When unstrained Sr2Nb2O7 (Cmc21) is measured, the volume is 13.58 Å³/atom (diffraction).
Q: What does PET-OMAD-S (machine-learned potential) give for Sr₂Nb₂O₇ [Cmc2₁, #36] (-1% biaxial strain in the (100) plane)?
A: The cell volume per atom is 13.5 Å³ per atom.